With PET-OMat-S (machine-learned potential), we obtain for a tin dopant on an aluminum site (next to 8 Al and 4 Cu) in CuAl₃ in C2/m, #12 (1/27 substitution) a substitution energy E_sub of 0.77 eV. With PBEsol, we obtain for a neutral Cu interstitial in CaCu5-type LaCu5 in P6/mmm (36-atom cell) a density of states within about 0.4 eV of the Fermi energy of 0.549 states/eV per atom. With PBE+D4, we obtain for the (110) surface of Ag2Cu2Al in I4mm (4.2 Å film) a density of states within about 0.2 eV of the Fermi energy of 0.473 states/eV per atom. Calculations on a ferroelectric NaNO₂(100) slab (3.5 Å thick layer) with LAK yield an E_vac − E_CBM of 2.77 eV. Calculations on a two-dimensional (2D) nanosheet of TaS₂ in R-3m, #166 (2 ML) with LDA yield a density of states within about 0.2 eV of the Fermi energy of 0.494 states/eV per atom. With HSEsol, we obtain for SbVO₄ in I-4m2, #119 (remark: not the ground state) a net spin moment of 0.33 μB per atom. Calculations on an Ag₂CuSn(100) slab in Pmn2₁, #31 (7.1 Å thick layer) with PBEsol yield a density of states within about 0.2 eV of the Fermi energy of 0.322 states/eV per atom. Calculations on ordered GaP₀.₅As₀.₅ in P3m1, #156 with PET-OMAD-S (machine-learned potential) yield a cell volume per atom of 21.4 Å³ per atom. Calculations on a hexagonal diamond Sn(0001) slab (3.8 Å film with H-terminated surfaces) with PBE yield a VBM depth below vacuum of 4.88 eV. With PBE, we obtain for ordered In₀.₆Ga₀.₄ in I4/mmm, #139 a formation energy from the elements of 0.02 eV atom⁻¹. Calculations on a neutral tellurium vacancy (next to 3 Cd and 1 Hg) in Cd₃Hg₃Se₂Te₄ in P1, #1 (24-atom supercell, referenced to the pure elements) with PBEsol yield a formation enthalpy of 1.80 eV. Calculations on ordered GaTe₀.₅Se₀.₅ in R3m, #160 with HSE06@PBE yield a calculated energy band gap of 0.68 eV. In the lab, GaTe0.5Se0.5 (alloy, monoclinic, C2/m) shows a band gap of 1.8 eV (nanostructure, photoluminescence). With PBEsol, we obtain for a HfTiN(100) slab in Cmmm, #65 (10.4 Å thick layer) a mean nearest-neighbor separation of 2.106 Å, a z_max − z_min of the slab's atomic positions of 9.447 Å and a shortest nearest-neighbor distance of 2.002 Å. With r2SCAN0, we obtain for a two-dimensional (2D) nanosheet of ZnWO₄ in C2/c, #15 (3 ML) a calculated energy band gap of 5.66 eV. With PBE+D3(BJ), we obtain for a niobium dopant on a hafnium site in HfSnS₃Se in P3m1, #156 (1/4 substitution) a unit-cell parameter a of 3.627 Å, a c-axis length of 11.66 Å, an average distance from the dopant site to its 6 nearest neighbors of 2.561 Å and an atomic volume change ΔΩ/Ω0 of -2.230 %. Calculations on a PdNiGe₂(010) slab in Pmc2₁, #26 (6.0 Å thick layer) with MACE-MPA-0 (machine-learned potential) yield a surface energy γ of 1.34 J/m².